DFT results

Compound & Space group & Case & observed & Theory & net spin moment [μB/atom] \\
\hline
LiMg$_6$MnO$_8$ & P4/mmm, #123 & (100) biaxial strain, ε = +2% & - & r²SCAN & 0.2 \\
CoNiSi & P6$_3$/mmc, #194 & same cell size and shape as PdNiSi & - & PBEsol & 0.1 \\
ZrTaCoSi$_2$ & I$\bar{4}$m2, #119 & (001) biaxial strain, ε = -1% & - & PBEsol & 0.3 \\
cubic europium titanate & - & - & EuTiO3 (perovskite, slightly tetragonal at low temperature, I4/mcm): saturation moment per atom 1.346 μB (powder, SQUID magnetometry) & PBE & 1.4 \\